DFT results

Ta(001) (No. 229), slab thickness = 16.6 Å / DFT (PBE) / mean nearest-neighbour (NN) spacing 2.830 Å / slab thickness d between the centres of the outermost atoms 14.64 Å / min. internuclear distance 2.765 Å
MgGeN2 (P3m1), (11-20) surface, 6.4 Å film / PBE0@PBE / calculated direct gap E_g,dir 3.059 eV; vs expt.: MgGeN2 (Pna21): band gap 4.28 eV (film, optical transmittance)
NbMo2S6 (Cm), sheet, 1 layer / PBE+D3(BJ) / cleavage energy E_cl 0.61 J m⁻²
eta-TiNi₃(0001), slab thickness = 10.3 Å / DFT (PBEsol) (remark: doubtful) / density of electronic states g(E) within roughly 0.2 eV on either side of the Fermi level 0.519 states/eV per atom
GaAl₅N₆ (No. 8) / hybrid DFT (HSE06) / calculated largest eigenvalue gap in the neighborhood of the Fermi level 4.947 eV / calculated gap between the highest occupied and lowest unoccupied levels 4.947 eV
Ti₂CN (No. 166), neutral titanium vacancy, 28-site supercell / DFT (PBE) / density of electronic states g(E) within roughly 0.4 eV on either side of the Fermi level 0.209 states/eV per atom
SnGeSi2O8 (Pm) / PBE0 / calculated largest eigenvalue gap in the neighborhood of the Fermi level 4.969 eV / calculated gap between the highest occupied and lowest unoccupied levels 4.969 eV
ordered Cd₀.₅Zn₀.₅S(112̄0) (No. 160), slab thickness = 5.9 Å / DFT (PBE) (remark: doubtful: it includes the strain energy of another functional's geometry) / surface energy γ 0.36 J m⁻²
TiTaAl₄(010) (No. 38), slab thickness = 5.9 Å / DFT (PBEsol) / surface energy γ 1.98 J m⁻²
Au2P3 (C2/m), Ag substituting for Au (2-fold site), 1 in 12 / AM05 (remark: doubtful: it includes the strain energy of another functional's geometry) / substitution energy 0.21 eV
TiN / DFT (PBE) / lattice constant a 4.247 Å; vs expt.: a = 4.24 Å (cubic, 298 K)
Pt3Pd2 (C2/m), (100) surface, 8.0 Å film / DFT (PBEsol) / density of electronic states g(E) within roughly 0.2 eV on either side of the Fermi level 1.726 states/eV per atom
Nb₃SnSe₅S₃, atomically thin sheet / GFN1-xTB (tight binding) / density of electronic states g(E) within roughly 0.4 eV on either side of the Fermi level 0.783 states/eV per atom
HfZrSe₂Te₂ (No. 6), atomically thin sheet, 2 ML / rev-vdW-DF2 (remark: doubtful) / work function φ 5.04 eV
PbFBr (P4/nmm), (100) surface, 4.1 Å film / HSE06@PBE / calculated direct gap E_g,dir 4.493 eV
Cd2SiGeAs4 (I-4), neutral Si vacancy, 32-atom cell, from the pure elements / PBEsol+D3(BJ) (remark: doubtful: it includes the strain energy of another functional's geometry) / energy of formation 2.88 eV
CdCl2 (R-3m), sheet, 1 layer / rev-vdW-DF2 / electron band mass 0.46 m_0
Si2CGe (R3m), (11-20) surface, 10.0 Å film / revPBE / work function φ 4.28 eV
Si2GeSn (P-4m2), Sb substituting for Sn, under +2% of biaxial strain in the (001) plane, 1 in 8 / DFT (PBEsol) / lattice constant a 4.156 Å / lattice constant c 5.685 Å / average bond length at the dopant site (4 nearest neighbors) 2.612 Å / relative change in volume per atom -0.256 %
EuF₂ (No. 225) / DFT (PBEsol) / formation enthalpy -3.79 eV/atom; vs expt.: formation enthalpy -1188 kJ/mol, or -4.104 eV/atom
Cd₂ZnCl₆ (No. 164), gallium atom occupying a cadmium lattice site, doped with 12.5% gallium / r2SCAN+D3(BJ) / total spin moment per cell 1 Bohr magnetons / highest spin moment of any atom 0.437 Bohr magnetons
spinel Ni₃O₄ / DFT (PBEsol) / lattice constant a 8.017 Å
ZnCr₂O₄ (No. 141), neutral zinc vacancy, 28-site supercell / DFT (r2SCAN) / average nearest-neighbor outward relaxation at the defect site 0.111 Å / maximum displacement of a host atom from its unrelaxed position 0.113 Å
InTe (No. 160), atomically thin sheet, 2 ML / vdW-DF-cx / calculated direct gap E_g,dir 1.051 eV; vs expt.: InTe (P63/mmc): band gap 1.8 eV (film, 2 layers, scanning tunnelling spectroscopy)
Hf3TaW2N6 (P-6) / DFT (PBE) / density of electronic states g(E) within roughly 0.4 eV on either side of the Fermi level 0.170 states/eV per atom / excess enthalpy over a mechanical mixture of P3 HfWN₂ and P3 HfTaN₂ -19.04 meV/atom
ordered In₀.₂Ga₀.₈As(100) (No. 44), slab thickness = 8.3 Å / DFT-LDA / IP 5.00 eV
Li₄AlGa₃O₈ (No. 5) / DFT (PBEsol) / cell volume per atom 11.2 Å^3/atom
NbVC (No. 156), neutral vanadium vacancy, vs. pure elements, 27 atoms/cell / DFT (PBEsol) / energy of formation 4.59 eV
Hf2Te3S3, sheet / DFT (PBE) / lattice constant a 3.760 Å / lattice constant b 5.458 Å / thickness between the outermost atoms 6.822 Å
ordered Hg₀.₅Cd₀.₅Se (No. 156) / DFT (PBE) / cell volume per atom 30.4 Å^3/atom
NbTiO₄(100) (No. 119), slab thickness = 7.9 Å / optB86b-vdW+U / work function φ 3.90 eV
GeSiN₂O (No. 8), neutral silicon vacancy, -2.25% biaxial epitaxial strain on (100) (ordered-phase indexing), 30-atom simulation cell / DFT (PBEsol) / calculated largest eigenvalue gap in the neighborhood of the Fermi level 2.610 eV / calculated gap between the highest occupied and lowest unoccupied levels 0.049 eV